Simulation summary

orthorhombic LaYO3 (Pnma)
functional: r2SCAN meta-GGA
unit cell dimension a: 6.089 Å
b-axis lattice constant: 8.527 Å
c-axis length: 5.884 Å
crystal density: 5.997 g/cm³
average nearest-neighbor distance: 2.277 Å
shortest Y–X distance (X in the first shell): 2.241 Å
lab value: a = 5.89, b = 6.086, c = 8.511 Å (orthorhombic perovskite, Pbnm setting, on the paper's own axes)

SrZrO3 (Pnma)
functional: r2SCAN meta-GGA
unit cell dimension a: 5.839 Å
b-axis lattice constant: 8.209 Å
c-axis length: 5.794 Å
crystal density: 5.425 g/cm³
average nearest-neighbor distance: 2.184 Å
shortest Sr–X distance (X in the first shell): 2.521 Å
lab value: a = 5.804, b = 8.213, c = 5.808 Å (powder X-ray diffraction, on the paper's own axes), density = 5.45 g/cm³

Pb₅Se₄Te (R3̄m), at 2 GPa
functional: r2SCAN meta-GGA
unit cell dimension a: 4.365 Å
c-axis length: 53.40 Å
crystal density: 8.365 g/cm³
average nearest-neighbor distance: 3.071 Å
shortest Pb–X distance (X in the first shell): 3.054 Å
largest Pb–ligand distance in the first coordination shell: 3.194 Å

Mg₂Ge₄Te₂SSe₃ (Cm)
functional: GGA-PBEsol
remark: doubtful
unit cell dimension a: 20.59 Å
∠(a, c) of the conventional cell: 109.0 °